First-principles data

Formula & Space group & Case & Functional & Remark & Result & expt. \\
\hline
BaThB$_{2}$C$_{2}$(11$\bar{2}$) surface & No. 12 & - & DFT-r2SCAN & - & surface energy 0.7 J m⁻² & - \\
CsLuS$_{2}$ & No. 166 & - & the study of doping limits (r²SCAN+rVV10, against HSE06's band edges) & - & VBM-referenced Fermi energy at the hole-doping limit -0.36 eV; n-type doping limit below the conduction band minimum -0.78 eV & - \\
cubic double perovskite barium magnesium tungstate & - & - & DFT-r2SCAN & - & electron self-trapping energy 0.37 eV; electron polaron level depth (E$_{CBM}$ − ε$_{pol}$) 1.47 eV; W-centered electron polaron level depth 1.47 eV & - \\
BeAl$_{2}$Te$_{4}$(001) surface & No. 121 & - & r²SCAN+rVV10 & - & ionization potential (semilocal DFT) 5.36 eV; semilocal EA 3.46 eV & - \\
NdOsSi$_{3}$ & No. 107 & - & DFT-r2SCAN & - & ΔE$_{f}$ -0.6 eV atom⁻¹ & - \\
Si: silicon with 2 O and 1 S added, and 1 Si removed, in charge state +2, structure d380cc & - & - & DFT-r2SCAN & - & energy difference ΔE with respect to the starting configuration -1.65 eV & - \\
Li4(SO4)S & I41/amd & - & DFT-r2SCAN & - & volume 14 Å^3/atom & - \\
40 µm of 4H-SiC, doped to 2e15 cm⁻³ & - & - & VASP (PBE) & an upper limit & common logarithm of the tunnelling current at the onset of breakdown -20 A/cm² & - \\
gallium orthoarsenate & No. 82 & - & r²SCAN+rVV10 & - & total magnetic moment per atom 0.0 μ_B/atom & - \\
K$_{4}$Tl$_{16}$U$_{5}$O$_{25}$ & No. 8 & - & DFT-PBEsol & - & volume 19 Å^3/atom & - \\
InP with 4×10¹³ cm⁻³ Ca at +0.6% strain & - & - & VASP (r²SCAN) & the next with an even envelope & spacing to the next energy level 21.4 meV & - \\
BaScSn & I4/mmm & face: (0 0 1) & DFT-PBE & - & surface energy weighted by Wulff facet area fractions 0.42 J m⁻²; dominant facet family's share of the equilibrium crystal shape (ECS) area 57 %; equilibrium morphology flatness 3.01; particle elongation (Gibbs–Wulff construction) 1; sphericity Ψ of the equilibrium particle shape 0.75; formation energy of a 5 nm nanoparticle -0.422 eV atom⁻¹ & - \\
zinc polonide & No. 216 & - & r²SCAN+rVV10 & - & ΔE$_{f}$ -0.3 eV atom⁻¹ & - \\
TiGeSb & No. 62 & - & DFT-r2SCAN & - & volume 19 Å^3/atom & TiGeSb (P4/nmm): volume = 18.76 Å³/atom (295 K, diffraction) \\
H on Ge(111) & - & - & DFT-PBEsol & - & grafting energy 0.000 eV per site & - \\
SrPtAl & No. 129 & - & r²SCAN+rVV10 & - & ΔE$_{f}$ -0.9 eV atom⁻¹ & - \\
NiIn$_{2}$ & No. 225 & - & DFT-r2SCAN & - & total magnetic moment per atom 0.0 μ_B/atom & - \\
RbLiSe & No. 129 & H$_\text{i}$ center & the study of a defect (r²SCAN+rVV10, against HSE06's band edges) & - & defect formation energy at mid-gap under the most favorable growth conditions 2.02 eV & - \\
Ca$_{2}$H$_{2}$Te & No. 164 & - & DFT-HSE06 & - & computed smallest direct band-gap energy E$_{g}$,dir 2.77 eV & - \\
BaLa$_{2}$ZnO$_{5}$ & No. 140 & - & DFT-r2SCAN & - & total magnetic moment per atom 0.0 μ_B/atom & - \\
CdGa$_{2}$Se$_{2}$S$_{2}$ & No. 5 & - & HSE06+D3 & - & total magnetic moment per atom 0.0 μ_B/atom & - \\
CoGeAs & Pmn21 & - & DFT-r2SCAN & the magnetic order is undecided & total magnetic moment per atom 0.1 μ_B/atom & - \\
CaLa$_{3}$AlSi$_{5}$(001) surface & No. 38 & - & DFT-r2SCAN & - & surface energy 0.6 J m⁻² & - \\
Sc$_{2}$MgZrAs$_{4}$ & No. 139 & - & DFT-r2SCAN & - & volume 21 Å^3/atom & - \\